Calculated properties

HSE06 gives Ca1 O6 Ru1 Sr2 (I4/m, #87) (-1.6% (001) biaxial strain) (remark: doubtful) a theoretical band gap of 0.7 eV.

PET-OMAD-S (machine-learned potential) predicts that cadmium carbodiimide (I-42d, #122) has a shear modulus (Hill average) of 11.03 GPa, a Young's modulus (Hill average) of 30.84 GPa, an elastic constant C11 of 49.32 GPa, an elastic constant C12 of 37.43 GPa, an elastic constant C13 of 63.57 GPa and an elastic constant C33 of 149.9 GPa.

PET-OMAD-S (machine-learned potential) gives AuCu2Sn4 (C2/m) a lowest optical phonon at the zone centre (negative if imaginary) of 59.03 cm⁻¹.

r2SCAN-L predicts that Ba2 Ca2 Li1 Zn1 (Amm2, #38) (remark: doubtful: it includes the strain energy of another functional's geometry) has a formation energy of -0.1 eV/atom.

AM05 gives CsKSe (P4/nmm) (on the lattice of CsTlSe) an onset of strong absorption (10 per μm) of 3.189 eV, a reflectance at 589 nm of 15.08 %, a refractive index at 589 nm of 2.270, an extinction coefficient at 589 nm of 0.002, a refractive index at 193 nm of 1.077 and an extinction coefficient at 193 nm of 0.912.

LDA predicts that rhombohedral lanthanum aluminum oxide has a hole mass (harmonic mean over directions) of 1.610 m_e.

r2SCAN gives Cu2 Mn3 Zn3 (Immm, #71) a volume of 14 Å³/atom.

PBEsol gives Co1 Pt4 (I4/mmm, #139) (-0.8% (001) biaxial strain) a lattice constant a of 2.699 Å, a lattice constant c of 19.35 Å, a density of 19.77 g/cm³, a mean distance to the nearest neighbour of 2.639 Å, a shortest distance from Co to its first shell of neighbours of 2.599 Å and a longest distance from Co to its first shell of neighbours of 2.699 Å.

HISS gives S4 Ti1 V1 (P-3m1, #164) (constrained to the HfVS4 lattice) a largest spin moment on one atom of 1.122 μB.

PBEsol gives Hg1 Pb2 S4 Sn1 (P2/m, #10) a formation energy of -0.4 eV/atom.

Experiment gives CaBPO5 (P3221) a highest zone-centre phonon of 1230 cm⁻¹ (powder, FTIR absorption). MACE-MPA-0 (machine-learned potential) gives CaBPO5 (P3221) (remark: without LO-TO splitting) a highest zone-center phonon of 1170 cm-1.

PBEsol gives Al1 Mg3 Pt4 (I4/mmm, #139) a volume of 15 Å³/atom.

HSE06 gives Al4 Ge1 S10 Si1 (P1, #1) an electron effective mass of 0.92 m_e.

r2SCAN gives In1 Mg1 Sb1 Sn1 (P4mm, #99) (under uniaxial strain of +1.5% in the [001] direction, other dimensions fixed) (remark: doubtful) a density of states within about 0.2 eV of the Fermi level of 0.361 states/eV per atom and a mean Fermi velocity of 9.965 10⁵ m/s.

r2SCAN gives GaBP2 (P3m1) (-0.8% biaxial strain in the (11-20) plane) a lattice constant a of 3.491 Å, a lattice constant c of 11.74 Å, a density of 3.797 g/cm³, a mean distance to the nearest neighbour of 2.089 Å, a shortest distance from Ga to its first shell of neighbours of 2.237 Å and a longest distance from Ga to its first shell of neighbours of 2.326 Å.

HSE06 gives Li1 O1 Tl1 (Pmmn, #59) (remark: without LO-TO splitting) a highest zone-center phonon of 579 cm-1.

r2SCAN gives La1 Lu2 O4 (Cmcm, #63) a volume of 14 Å³/atom.

WC gives Re3 Ru1 (P21/m, #11) a density of states within about 0.2 eV of the Fermi level of 0.882 states/eV per atom.

rVV10 gives Hg3 P8 Zn1 (C2/m, #12) (+1.5% biaxial strain parallel to (100), zero out-of-plane strain) (remark: doubtful: a control may not isolate what it is meant to, or may not be quite as described) a density of states within about 0.4 eV of the Fermi level of 0.174 states/eV per atom, an energy relative to the unstrained cell of 3.138 meV/atom and a mean in-plane stress, positive in tension of 1.496 GPa.

PBEsol gives Sr2HfBiO6 (P-1) (remark: doubtful: it relaxed to a cell whose proportions differ from the given one's by over 8%) a density of states within about 0.2 eV of the Fermi level of 0.274 states/eV per atom.

SevenNet-l3i5 (machine-learned potential) gives Ga1 Mn4 Si3 (R3, #146) a formation energy of -0.4 eV/atom.

rev-vdW-DF2 predicts that MnCl3 (R-3) (remark: doubtful: the cell is unstable against strain in DFT) has an elastic constant C11 of -382.3 GPa, an elastic constant C12 of 447.6 GPa, an elastic constant C13 of 4.97 GPa, an elastic constant C33 of 28.73 GPa and an elastic constant C44 of -60.19 GPa.

PET-OMat-S (machine-learned potential) gives Y3Pd3Al2Cd (Amm2) a formation energy of -0.8 eV/atom.

Experimentally, PtS2 (P-3m1) has a volume of 18.26 Å³/atom (diffraction). LDA predicts that 1T-platinum(IV) sulfide (remark: doubtful: it relaxed to a cell whose proportions differ from the given one's by over 8%) has a volume of 17 Å³/atom.

PBEsol predicts that Lu1 Ni1 Rh2 (P4/mmm, #123) (constrained to the LuPt2Ni lattice) has a magnetic moment of 0.0 μB/atom.

SevenNet-l3i5 (machine-learned potential) predicts that Co3 Cu8 (C2/m, #12) has a formation energy of 0.1 eV/atom.

MACE-MPA-0 (machine-learned potential) gives Ba7 O2 Y3 (Cmmm, #65) a volume of 38 Å³/atom.

Experimentally, unstrained Mo1 O8 V2 (Cmm2) has a volume of 13.18 Å³/atom (diffraction). PET-MAD-S 1.6 (machine-learned potential) gives Mo1 O8 V2 (Cmm2, #35) (uniaxial [100] strain of -0.75%) a volume of 13 Å³/atom.

r2SCAN-L gives RbB3S5 (P1) (on the lattice of KB3S5) an electron effective mass of 1.14 m_e.

rev-vdW-DF2 gives Sn2VSe4Te2 (P3m1) a volume of 25 Å³/atom.

r2SCAN+SOC predicts that Ag1 Au1 Ga2 S8 (P-1, #2) (remark: doubtful: it includes the strain energy of another functional's geometry) has a formation energy of -0.2 eV/atom.

MGGAC predicts that Cl6 Cu1 Ni1 Rb2 (P-3m1, #164) (+2% (0001) biaxial strain) has a theoretical band gap of 0.0 eV.